{"compound": "trigonal Ga3PAsSb", "space_group": "P3m1", "method": "MACE-MPA-0 (machine-learned potential)", "volume [Å³ per atom]": 24.7}
{"compound": "SnSiGe2", "space_group": "P1", "system": "neutral Ge-on-Si antisite (site 1 of 3), 24-atom cell, from the pure elements", "method": "WC", "remark": "doubtful: it includes the strain energy of another functional's geometry", "formation energy [eV]": 0.05}
{"compound": "tetragonal FeCoNi intermetallic", "space_group": "I4mm", "system": "(100) facet, 3.7 Å thick film", "method": "BLYP", "remark": "doubtful: it includes the strain energy of another functional's geometry", "surface energy [J/m²]": 1.97}
{"compound": "rhombohedral Zn2Cd2TeSe3", "space_group": "R3m", "method": "DFT (LDA)", "formation energy [eV per atom]": -0.47}
{"compound": "rhombohedral GaInSSe", "space_group": "R3m", "method": "r²SCAN+rVV10", "calculated band gap [eV]": 0.92}
{"compound": "monoclinic Au4Co4YLaAs4", "space_group": "Pm", "method": "AM05", "density of states within about 0.4 eV of the Fermi level [states/eV per atom]": 0.781, "spin polarisation near the Fermi level [%]": -15.46, "largest spin moment on one atom [μB]": 0.487}
{"compound": "Na3OCl", "space_group": "Pm-3m", "system": "neutral O interstitial, 40-atom cell", "method": "DFT (PBE)", "net spin moment of the cell [μB]": 1.999, "largest spin moment on one atom [μB]": 1.051}
{"compound": "LaYNb2O8", "space_group": "C2", "method": "DFT (PBEsol)", "volume [Å³ per atom]": 12.8}
{"compound": "monoclinic Si5C3Ge2", "space_group": "Cm", "system": "Ga-for-Si substitution (site 5 of 5), 20% Ga doping", "method": "GFN1-xTB (tight binding)", "density of states within about 0.4 eV of the Fermi level [states/eV per atom]": 0.093}
{"compound": "Co2AlBi", "space_group": "P21", "method": "DFT (PBEsol)", "remark": "doubtful", "density of states within about 0.2 eV of the Fermi level [states/eV per atom]": 0.608}
{"compound": "orthorhombic yttrium aluminum silicide Y2AlSi2(100)", "space_group": "Immm", "system": "4.1 Å thick film", "method": "PW91", "work function [eV]": 3.61}
{"compound": "tetragonal dipotassium selenide", "space_group": "I4/mmm", "system": "P-for-Se substitution, 1-in-8 doping, with +1.5% equibiaxial strain parallel to (001)", "method": "r²SCAN+D3(BJ)", "net spin moment of the cell [μB]": 1, "largest spin moment on one atom [μB]": 0.326}
{"compound": "manganese aluminium boride MAB phase", "experiment": "volume = 9.35 Å³/atom (diffraction)", "method": "DFT (PBEsol)", "volume [Å³ per atom]": 8.8}
{"compound": "monoclinic TiGeSi(001)", "space_group": "C2/c", "system": "6.5 Å thick film", "method": "DFT (PBEsol)", "work function [eV]": 4.02}
{"compound": "Ge3Si3N8", "space_group": "Imm2", "system": "Bi substituting for Ge (4-fold site), 1 in 6", "method": "DFT (LDA)", "calculated widest gap near the Fermi level [eV]": 0.719, "calculated gap between filled and empty levels [eV]": 0.000}
{"compound": "orthorhombic ZrHf3C2N2", "space_group": "Pmm2", "system": "neutral Hf vacancy (site 3 of 3), periodic cell with 32 atoms", "method": "DFT (PBEsol)", "density of states within about 0.4 eV of the Fermi level [states/eV per atom]": 0.163}